r2SCAN meta-GGA gives InRhO3 [Pnma] a mean atomic volume of 11.0 Å3/atom.
r2SCAN (on a learned potential's structures, which DFT didn't relax again where its forces were small, with any size correction from that potential's own relaxations) predicts that MgZrN2 [I41/amd] has a lowest energy barrier for long-range migration of interstitial Cu of 0.799 eV.
r2SCAN+rVV10 predicts that AuAlS2 [P63/mmc] has a mass density of 6.25 g/cm^3, a decomposition energy ΔEd (compound minus competing phases) of -38 meV atom⁻¹ and a cohesive energy (E_coh) of 4.28 eV per atom.
HSE06 hybrid DFT gives orthorhombic LaScO3 [Pnma] a calculated VBM–CBM gap of 5.86 eV. When LaScO3 (Pnma) is measured, the band gap is 6.0 eV (onset of optical conductivity).